Computed values

1. HP-SnPdLa, uniaxial strain ε = +1.5% along [11-20]: TM density of states N(E) averaged over approximately E_F ± 0.2 eV 0.300 states/eV per atom
2. scheelite-type ScVO4 (space group I41/a): r²SCANh theoretical energy band gap 3.78 eV; vs measured: ScVO4 (I41/amd): optical gap = 3.49 eV (77 K, lowest band of the luminescence excitation spectrum)